formula, space group, case, method, volume per atom [Å3/atom], experiment
Sr3Hf2TaO9, P-3m1, -, SevenNet-0 (machine-learned potential), 14, -
Janus SnSSe, P3m1, -, DFT-LDA, 23, -
ordered Hf0.25Ti0.75O2, Pm, -, DFT (PBEsol), 17, -
TaW, Cmmm, -, r2SCAN meta-GGA, 17, -
HfO2, Pbca, -, PET-OMat-S (machine-learned potential), 13, volume 11.04 Å³/atom (diffraction)
B2 YZn, Pm-3m, at 2 GPa, r2SCAN meta-GGA, 22, YZn (Pm-3m) at ambient pressure: volume 22.56 Å³/atom (diffraction)
β-NiZn, Pm-3m, -, DFT (PBE), 12, volume 12.30 Å³/atom (diffraction)
ordered AlP0.5As0.25Sb0.25, Pmm2, +2% [010] uniaxial strain, GFN1-xTB (tight binding), 22, -
Gd6Ir7Al16, Fm-3m, -, PBE+U, 18, -
ordered Hg0.5Zn0.5Se, P63mc, -, DFT (PBE), 27, -
fcc Ag, -, -, DFT (PBE), 18, volume 16.87 Å³/atom (diffraction)
TaZrSi2, R-3m, -2% biaxial strain in the (0001) plane, MACE-MPA-0 (machine-learned potential), 18, -
ordered InP0.6As0.4, Cm, -, GFN1-xTB (tight binding), 27, -
cubic BaZrO3, Pm-3m, +1.5% biaxial strain in the (001) plane, CHGNet 0.3.0 (machine-learned potential), 16, unstrained BaZrO3 (Pm-3m): volume 14.73 Å³/atom (diffraction)
Nb3Sb, Pm-3n, -1.2% biaxial strain in the (001) plane, CHGNet 0.3.0 (machine-learned potential), 19, unstrained Nb3Sb (Pm-3n): volume 18.19 Å³/atom (diffraction)
HfZrN2, P-3m1, -1.5% uniaxial strain along [11-20], r2SCAN meta-GGA, 12, -
rutile-type CrO2, -, -, DFT (PBEsol), 9, volume 9.50 Å³/atom (diffraction)
LiOH, P4/nmm, +1% (001) biaxial strain, r2SCAN+D3(BJ), 8, unstrained LiOH (P4/nmm): volume 9.08 Å³/atom (diffraction)
AgCrS2, C2/m, -1.2% (001) biaxial strain, MACE-MPA-0 (machine-learned potential), 20, unstrained AgCrS2 (R3m): volume 18.11 Å³/atom (diffraction)
Na3CrF7, Cm, -, PBE+U, 13, -
HfMoSi, Pnma, +3% (001) biaxial strain, SevenNet-l3i5 (machine-learned potential), 17, -
GaAlP2, P3m1, -1.5% uniaxial strain along [0001], GFN1-xTB (tight binding), 22, -
ordered GaP0.875As0.125, Cm, -, r2SCAN meta-GGA, 21, -
TiSi3O8, C2, -, DFT (PBE), 17, -
diamond-cubic Ge, -, -, WC, 23, volume 22.63 Å³/atom (diffraction)
In2GaSb3, Imm2, +3.6% [100] uniaxial strain, vdW-DF-cx, 34, -
B3NSb2, P3m1, -, PET-OMAD-S (machine-learned potential), 14, -
NbP, F-43m, -, DFT (PBE), 22, -
Na3Ag2, P4/mmm, under 2 GPa, CHGNet 0.3.0 (machine-learned potential), 23, -
NbMoN2, Cm, +1% biaxial strain in the (001) plane, PET-MAD-S 1.6 (machine-learned potential), 11, -
KLaTi2O6, Pmm2, -, PET-MAD-S 1.6 (machine-learned potential), 12, -
Ru2Co3Au3, P4mm, +1% [100] uniaxial strain, DFT (PBEsol), 14, -